First-principles data

formula & symmetry & case & method & remark & result & lab value \\
\hline
MgZr3Au2NiAl2 & Amm2 & - & DFT (LDA) & - & heat of formation -0.59 eV/atom & - \\
Pt$_4$Au & C2/m, monoclinic & - & PET-OMat-S (machine-learned potential) & - & V/N 16.0 Å3/atom & - \\
W2GaC & R3m & +2.4% biaxial strain in the (0001) plane, other dimensions held & vdW-DF-cx & - & density of states within about 0.2 eV of the Fermi energy 0.624 states/eV per atom; avg. Fermi velocity v$_F$ 4.799 10⁵ m/s & - \\
ZrCo$_2$P$_2$ & P$\bar{3}$m1, trigonal & external pressure of 4.5 GPa & mBEEF & - & V/N 13.4 Å3/atom & - \\
TlFeB$_2$O$_6$ & R$\bar{3}$, rhombohedral & - & DSH & not the ground state & calculated energy gap 4.29 eV & - \\
VTe4 & C2/c & - & HSE06+D3(BJ) & - & maximum atom-resolved spin moment 1.958 μ_B & - \\
ScLiO2 & R-3m & - & DFT (r2SCAN) & - & V/N 12.6 Å3/atom & - \\
Cd$_2$AuAg & Fm$\bar{3}$m, cubic & - & PET-OMAD-S (machine-learned potential) & - & V/N 18.1 Å3/atom & volume 18.35 Å³/atom (diffraction) \\
Na$_2$SeS & P6$_3$mc, hexagonal & - & hybrid DFT (HSE06) & - & volumetric mass density 2.718 g/cm3; average nearest-neighbor distance 2.612 angstrom; unit-cell parameter a 4.582 angstrom; lattice constant c 10.55 angstrom; ⟨d$_{NN}$⟩ for Se 2.289 angstrom; ⟨d$_{NN}$⟩ for S 2.289 angstrom & - \\
MgSnCl$_6$ & R$\bar{3}$, rhombohedral & - & DFT (PBEsol) & - & V/N 23.4 Å3/atom & - \\
Mn$_2$BiSe & C2/m, monoclinic & - & DFT (PBEsol) & - & net magnetization 1.97 μ_B/atom & - \\
TaRu$_3$Al$_2$ & P4/mmm, tetragonal & - & hybrid DFT (HSE06) & - & density of states within about 0.2 eV of the Fermi energy 0.228 states/eV per atom; Hill-averaged shear modulus G$_H$ 135.0 GPa; E$_{VRH}$ 341.4 GPa; C$_{11}$ 467.6 GPa; C$_{12}$ 130.0 GPa; C$_{13}$ 135.2 GPa & - \\
LuAlO$_3$ & R$\bar{3}$c, rhombohedral & - & DFT (PBEsol) & - & volumetric mass density 8.405 g/cm3; average nearest-neighbor distance 1.944 angstrom; unit-cell parameter a 5.231 angstrom; lattice constant c 12.50 angstrom; average distance from the Lu site to its 12 nearest neighbors 2.613 angstrom & LuAlO3 (perovskite, Pnma): density 8.34 g/cm³ (single crystal) \\
Mg4NbBiN6 & Cm & - & PET-OMat-S+D3(BJ) (machine-learned potential) & - & Hill-averaged shear modulus G$_H$ 51.79 GPa; E$_{VRH}$ 135.1 GPa; Poisson's ratio (Voigt–Reuss–Hill average) 0.305; speed of sound (longitudinal, polycrystalline) 6.175 km s⁻¹; transverse elastic wave velocity in the polycrystal 3.273 km s⁻¹; elastic-constant Debye temperature T$_D$ 453.7 K & - \\
CoMn$_3$Ni$_4$ & P4/mmm, tetragonal & - & DFT (LDA) & not the ground state & density of states within about 0.2 eV of the Fermi energy 1.540 states/eV per atom; spin polarisation in the vicinity of the Fermi level -0.87 %; maximum atom-resolved spin moment 1.632 μ_B & - \\
AgAlCOCl4 & P-1 & - & rVV10 & doubtful & average electron effective mass 2.34 m_e & - \\
YCrF6 & Fm-3m & on the lattice of YTiF6 & DFT (LDA) & - & maximum atom-resolved spin moment 2.777 μ_B & - \\
Y3C2 & P-3m1 & - & r²SCAN+SOC & - & V/N 21.3 Å3/atom & - \\
GaAl$_3$N$_4$ & P$\bar{4}$m2, tetragonal & (100) plane strained biaxially by +1% & ωB97X & - & calculated energy gap 9.55 eV & GaAl3N4 (alloy, P63mc): band gap 5.2 eV (film, doped, 295 K, photoluminescence) \\
AlBN2 & R3m & - & hybrid DFT (HSE06) & - & calculated energy gap 4.20 eV & - \\
L10 InMg & - & - & SevenNet-0 (machine-learned potential) & - & lowest optical-branch frequency at the BZ center (negative for an imaginary mode) 119.4 cm⁻¹ & - \\
CdAl$_2$SnO$_6$ & P$\bar{3}$m1, trigonal & - & HSE06+D3(BJ) & doubtful: it includes the strain energy of another functional's geometry & heat of formation -2.12 eV/atom & - \\
TiHfZn$_4$ & F$\bar{4}$3m, cubic & - & hybrid DFT (HSE06) & - & heat of formation -0.26 eV/atom & - \\
YCuTe$_2$ & P$\bar{3}$m1, trigonal & - & PET-MAD-S 1.6 (machine-learned potential) & - & C$_{11}$ 79.98 GPa; C$_{12}$ 31.74 GPa; C$_{13}$ 37.19 GPa; C$_{33}$ 89.03 GPa; C$_{44}$ 3.20 GPa & - \\